First-principles data

pyrite-type OsS2 (Pa-3) / PBEsol / modulus of rigidity (Hill average) 148.6 GPa / Young's modulus E in the Hill approximation 364.2 GPa / stiffness matrix element C11 499.0 GPa / stiffness matrix element C12 82.65 GPa / stiffness matrix element C44 118.2 GPa / ν_H 0.226
hexagonal zinc metatitanate / PET-OMAD-S (machine-learned potential) / modulus of rigidity (Hill average) 53.96 GPa / Young's modulus E in the Hill approximation 147.4 GPa / stiffness matrix element C11 323.7 GPa / stiffness matrix element C12 169.7 GPa / stiffness matrix element C13 114.5 GPa / stiffness matrix element C33 242.8 GPa
KTaO3 (Pm-3m) / PBEsol / modulus of rigidity (Hill average) 128.8 GPa / Young's modulus E in the Hill approximation 319.1 GPa / max. Γ phonon freq. (computed cell) 919.2 1/cm / ν_H 0.239 / polycrystalline longitudinal sound velocity 7.321 km s⁻¹ / transverse acoustic velocity v_T in polycrystalline form 4.287 km s⁻¹ [experimental value: shear modulus = 124 GPa, Young's modulus = 316 GPa, Poisson's ratio = 0.27]
aluminum nitride (AlN) (F4̄3m) / PET-OMAD-S (machine-learned potential) / modulus of rigidity (Hill average) 114.7 GPa / Young's modulus E in the Hill approximation 287.5 GPa / stiffness matrix element C11 282.9 GPa / stiffness matrix element C12 149.6 GPa / stiffness matrix element C44 165.0 GPa / max. Γ phonon freq. (computed cell) 696.0 1/cm [experimental value: AlN (P63mc): shear modulus = 131 GPa (ceramic, average over several tests, plate impact tests); AlN (phase not stated): Young's modulus = 300 GPa (ceramic, solid-phase sintered)]
Hf-Zr-Ni-Sn compound HfZrNi₂Sn₂ (P4̄m2) / PBEsol / modulus of rigidity (Hill average) 81.85 GPa / Young's modulus E in the Hill approximation 204.9 GPa / max. Γ phonon freq. (computed cell) 239.8 1/cm / mixing energy relative to HfNiSn and ZrNiSn in the F4̄3m structure 0.297 meV/atom / ν_H 0.252 / polycrystalline longitudinal sound velocity 5.136 km s⁻¹
zinc-blende gallium arsenide (F4̄3m), pressurized to 2 GPa / PBEsol / modulus of rigidity (Hill average) 44.29 GPa / Young's modulus E in the Hill approximation 111.9 GPa / stiffness matrix element C11 119.0 GPa / stiffness matrix element C12 58.62 GPa / stiffness matrix element C44 57.24 GPa [experimental value: GaAs (F-43m) at ambient pressure: Young's modulus = 123 GPa, C12 = 53.72 GPa (single crystal, 300 K); GaAs (zinc blende, F-43m) at ambient pressure: C44 = 59.5 GPa (single crystal, 300 K); GaAs (zincblende, F-43m) at ambient pressure: shear modulus = 48.8 GPa (isotropic polycrystal average), C11 = 119 GPa (300 K, recommended value)]
silicon carbide (SiC) (Imm2) / PET-OMAD-S (machine-learned potential) / modulus of rigidity (Hill average) 113.5 GPa / Young's modulus E in the Hill approximation 282.4 GPa / ν_H 0.243 / polycrystalline longitudinal sound velocity 10.63 km s⁻¹ / transverse acoustic velocity v_T in polycrystalline form 6.190 km s⁻¹ / Debye temperature Θ_D from the average sound velocity 912.8 K [experimental value: SiC (3C, F-43m): Debye temperature = 1200 K (300 K); SiC (phase not stated): longitudinal speed of sound = 13.06 km/s (approximate), transverse speed of sound = 7.27 km/s; SiC (α (mainly 6H), P63mc): Poisson's ratio = 0.16 (ceramic, hot-pressed, Al-based sintering aid, ultrasonic wave speeds); SiC (α, P63mc): shear modulus = 178 GPa (ceramic, 298 K, sintered), Young's modulus = 420 GPa (ceramic, pressureless sintered, about 96-99% dense, with sintering additives)]
ZrNbC2 (P4/mmm) / PET-OMAD-S (machine-learned potential) / modulus of rigidity (Hill average) 154.3 GPa / Young's modulus E in the Hill approximation 383.4 GPa / max. Γ phonon freq. (computed cell) 608.8 1/cm / mixing energy relative to ZrC and NbC in the Fm3̄m structure -27.92 meV/atom / ν_H 0.242 / polycrystalline longitudinal sound velocity 7.870 km s⁻¹ [experimental value: Zr0.5Nb0.5C (alloy, Fm-3m): Young's modulus = 451 GPa (before irradiation)]
Mo-W compound Mo₃W (Fm3̄m) / PET-OMAD-S (machine-learned potential) / modulus of rigidity (Hill average) 99.35 GPa / Young's modulus E in the Hill approximation 265.4 GPa / max. Γ phonon freq. (computed cell) 227.7 1/cm / ΔE_mix vs. Im3̄m Mo and Im3̄m W -2.935 meV/atom / ν_H 0.336 / polycrystalline longitudinal sound velocity 5.623 km s⁻¹
AlSb (F-43m), at 4 GPa / PBEsol / modulus of rigidity (Hill average) 29.13 GPa / Young's modulus E in the Hill approximation 76.83 GPa / stiffness matrix element C11 96.54 GPa / stiffness matrix element C12 57.64 GPa / stiffness matrix element C44 38.19 GPa [experimental value: AlSb (F-43m) at ambient pressure: Young's modulus = 83 GPa (polycrystal, 298 K), C12 = 44.2 GPa (300 K); AlSb (ZnS type, F-43m) at ambient pressure: C11 = 89.4 GPa (single crystal, adiabatic); AlSb (sphalerite, F-43m) at ambient pressure: C44 = 41.55 GPa (300 K, ultrasonic wave propagation); AlSb (zincblende, F-43m) at ambient pressure: shear modulus = 31.1 GPa (isotropic polycrystal average)]
Ca6As2PI3 (C2/m) / PET-OMAD-S (machine-learned potential) / modulus of rigidity (Hill average) 19.91 GPa / Young's modulus E in the Hill approximation 49.19 GPa / max. Γ phonon freq. (computed cell) 261.8 1/cm / mixing energy relative to Ca₂PI and Ca₂AsI in the R3̄m structure 0.199 meV/atom / ν_H 0.235 / polycrystalline longitudinal sound velocity 3.901 km s⁻¹
RbK₃F₄ (rubidium potassium fluoride) (Pm3̄m) / PBEsol / modulus of rigidity (Hill average) 17.08 GPa / Young's modulus E in the Hill approximation 43.66 GPa / max. Γ phonon freq. (computed cell) 222.7 1/cm / mixing energy relative to KF and RbF in the Fm3̄m structure 10.13 meV/atom / ν_H 0.278 / polycrystalline longitudinal sound velocity 4.326 km s⁻¹
TiSiC₂ (P4̄m2), -0.8% isotropic strain within the (110) plane / PBEsol / modulus of rigidity (Hill average) 57.72 GPa / Young's modulus E in the Hill approximation 157.5 GPa / E_strained − E_unstrained 0.874 meV/atom / avg. in-plane stress (+ = tension) -1.459 GPa / ν_H 0.364
4H-zinc sulfide / PET-OMAD-S (machine-learned potential) / modulus of rigidity (Hill average) 34.27 GPa / Young's modulus E in the Hill approximation 89.37 GPa / stiffness matrix element C11 124.5 GPa / stiffness matrix element C12 58.50 GPa / stiffness matrix element C13 43.62 GPa / stiffness matrix element C33 143.4 GPa [experimental value: ZnS (cubic, F-43m): shear modulus = 33 GPa (polycrystal, 293 K, isotropic average from single-crystal data); ZnS (phase not stated): Young's modulus = 76 GPa]
GaBAs₂ (P4̄m2), -3.6% strain applied along the [110] axis / PBEsol / modulus of rigidity (Hill average) 65.44 GPa / Young's modulus E in the Hill approximation 161.8 GPa / E_strained − E_unstrained 8.914 meV/atom / longitudinal stress in uniaxial tension (+) or compression (−) -4.170 GPa / ν_H 0.236 / polycrystalline longitudinal sound velocity 5.901 km s⁻¹
Co-Ru-Al compound CoRu₃Al₄ (Im3̄m) / PET-OMAD-S (machine-learned potential) / modulus of rigidity (Hill average) 108.8 GPa / Young's modulus E in the Hill approximation 276.3 GPa / max. Γ phonon freq. (computed cell) 383.5 1/cm / mixing energy relative to RuAl and CoAl in the Pm3̄m structure -7.631 meV/atom / ν_H 0.270 / polycrystalline longitudinal sound velocity 6.711 km s⁻¹
B1 silver bromide / PBEsol / modulus of rigidity (Hill average) 10.47 GPa / Young's modulus E in the Hill approximation 29.46 GPa / stiffness matrix element C11 78.07 GPa / stiffness matrix element C12 39.72 GPa / stiffness matrix element C44 6.82 GPa / ν_H 0.406 [experimental value: shear modulus = 8.89 GPa (rock salt, 298 K, Hill average of single-crystal constants, ultrasonic pulse), Young's modulus = 24.7 GPa, C11 = 56 GPa (single crystal, 298 K), C12 = 33 GPa (rock-salt, single crystal, 300 K), C44 = 7.3 GPa (single crystal, 298 K), Poisson's ratio = 0.401 (treated as isotropic solid)]
ZnCdSe2 (P-4m2) / PET-OMAD-S (machine-learned potential) / modulus of rigidity (Hill average) 21.23 GPa / Young's modulus E in the Hill approximation 56.52 GPa / max. Γ phonon freq. (computed cell) 201.3 1/cm / mixing energy relative to ZnSe and CdSe in the F4̄3m structure 12.01 meV/atom / ν_H 0.331 / polycrystalline longitudinal sound velocity 3.895 km s⁻¹
breithauptite (nickel antimonide) (P6₃/mmc) / PET-OMAD-S (machine-learned potential) / modulus of rigidity (Hill average) 53.09 GPa / Young's modulus E in the Hill approximation 137.8 GPa / stiffness matrix element C11 174.6 GPa / stiffness matrix element C12 74.92 GPa / stiffness matrix element C13 87.91 GPa / stiffness matrix element C33 173.8 GPa
cristobalite-type germanium dioxide (P4₁2₁2) / PBE / modulus of rigidity (Hill average) 23.70 GPa / Young's modulus E in the Hill approximation 51.42 GPa / stiffness matrix element C11 46.17 GPa / stiffness matrix element C12 3.38 GPa / stiffness matrix element C13 11.22 GPa [experimental value: GeO2 (amorphous, vitreous): shear modulus = 18.9 GPa (77 K), Young's modulus = 43.3 GPa (298 K)]
zinc-blende CdS (F-43m), at 2 GPa / PET-OMAD-S (machine-learned potential) / modulus of rigidity (Hill average) 15.03 GPa / Young's modulus E in the Hill approximation 42.04 GPa / stiffness matrix element C11 79.53 GPa / stiffness matrix element C12 63.71 GPa / stiffness matrix element C44 23.07 GPa / ν_H 0.398 [experimental value: CdS (P63mc) at ambient pressure: Young's modulus = 45 GPa; CdS (hexagonal, P63mc) at ambient pressure: shear modulus = 15 GPa (293 K, polycrystal average from single-crystal data), Poisson's ratio = 0.38 (293 K, polycrystal average from single-crystal data)]
c-boron arsenide / PET-OMAD-S (machine-learned potential) / modulus of rigidity (Hill average) 107.7 GPa / Young's modulus E in the Hill approximation 254.7 GPa / stiffness matrix element C11 243.3 GPa / stiffness matrix element C12 78.90 GPa / stiffness matrix element C44 129.1 GPa / ν_H 0.182 [experimental value: shear modulus = 128 GPa (cubic), Young's modulus = 388 GPa (cubic, single crystal), C11 = 291 GPa (single crystal, 295 K, picosecond interferometry), C12 = 76 GPa (single crystal, 295 K, picosecond interferometry), C44 = 149 GPa (zinc blende, single crystal, 300 K, picosecond ultrasonics with literature bulk modulus), Poisson's ratio = 0.22 (cubic)]
B11 TiAg (P4/nmm) / PET-OMAD-S (machine-learned potential) / modulus of rigidity (Hill average) 32.36 GPa / Young's modulus E in the Hill approximation 88.49 GPa / stiffness matrix element C11 188.2 GPa / stiffness matrix element C12 48.05 GPa / stiffness matrix element C13 91.24 GPa / stiffness matrix element C33 165.0 GPa
HfNb₃B₈ (hafnium niobium boride) (P6/mmm) / PET-OMAD-S (machine-learned potential) / modulus of rigidity (Hill average) 192.4 GPa / Young's modulus E in the Hill approximation 461.3 GPa / stiffness matrix element C11 544.9 GPa / stiffness matrix element C12 90.61 GPa / stiffness matrix element C13 176.8 GPa / stiffness matrix element C33 341.6 GPa
Ti-Al-Ru compound TiAl₂Ru₃ (P4/mmm) / MACE-MPA-0 (machine-learned potential) / modulus of rigidity (Hill average) 117.6 GPa / Young's modulus E in the Hill approximation 296.0 GPa / stiffness matrix element C11 386.3 GPa / stiffness matrix element C12 123.5 GPa / stiffness matrix element C13 104.0 GPa / stiffness matrix element C33 401.5 GPa
antifluorite Mg2Ge (Fm-3m), at 3 GPa / PBEsol / modulus of rigidity (Hill average) 47.47 GPa / Young's modulus E in the Hill approximation 114.4 GPa / stiffness matrix element C11 128.1 GPa / stiffness matrix element C12 32.86 GPa / stiffness matrix element C44 47.38 GPa / ν_H 0.205 [experimental value: Mg2Ge (Fm-3m) at ambient pressure: shear modulus = 46.8 GPa (Voigt average from measured stiffnesses), C11 = 117.9 GPa, C12 = 23 GPa (single crystal, 298 K, adiabatic), C44 = 46.5 GPa]
AlB₂N₂P (P3m1), -2% isotropic strain within the (0001) plane / PBEsol / modulus of rigidity (Hill average) 100.5 GPa / Young's modulus E in the Hill approximation 261.9 GPa / stiffness matrix element C11 372.4 GPa / stiffness matrix element C12 126.8 GPa / stiffness matrix element C13 119.0 GPa / stiffness matrix element C33 547.0 GPa
Mg₂AgAuSb₂ (magnesium silver gold antimonide) (P4̄m2) / PET-OMAD-S (machine-learned potential) / modulus of rigidity (Hill average) 18.26 GPa / Young's modulus E in the Hill approximation 50.13 GPa / max. Γ phonon freq. (computed cell) 210.9 1/cm / mixing energy relative to MgAgSb and MgAuSb in the F4̄3m structure 4.926 meV/atom / ν_H 0.373 / polycrystalline longitudinal sound velocity 3.504 km s⁻¹
α-NaFeO2-type potassium bismuth sulfide / PET-OMAD-S (machine-learned potential) / modulus of rigidity (Hill average) 24.37 GPa / Young's modulus E in the Hill approximation 60.70 GPa / stiffness matrix element C11 77.04 GPa / stiffness matrix element C12 21.08 GPa / stiffness matrix element C13 23.86 GPa / stiffness matrix element C33 66.34 GPa
L10 AgPd / PET-OMAD-S (machine-learned potential) / modulus of rigidity (Hill average) 47.99 GPa / Young's modulus E in the Hill approximation 129.9 GPa / max. Γ phonon freq. (computed cell) 201.7 1/cm / ΔE_mix vs. Fm3̄m Ag and Fm3̄m Pd -9.506 meV/atom / ν_H 0.353 / polycrystalline longitudinal sound velocity 4.294 km s⁻¹
MgHg₂Te₃ (magnesium mercury telluride) (I4̄m2) / PET-OMAD-S (machine-learned potential) / modulus of rigidity (Hill average) 8.14 GPa / Young's modulus E in the Hill approximation 22.73 GPa / stiffness matrix element C11 53.07 GPa / stiffness matrix element C12 23.41 GPa / stiffness matrix element C13 33.40 GPa / stiffness matrix element C33 41.54 GPa
B2 MgAg (Pm-3m) / PET-OMAD-S (machine-learned potential) / modulus of rigidity (Hill average) 27.13 GPa / Young's modulus E in the Hill approximation 71.72 GPa / stiffness matrix element C11 80.30 GPa / stiffness matrix element C12 60.40 GPa / stiffness matrix element C44 51.66 GPa / ν_H 0.322 [experimental value: C11 = 85.35 GPa (beta', single crystal, 200 K), C12 = 56 GPa (B2, single crystal, 298 K), C44 = 49.4 GPa (beta', single crystal, 200 K)]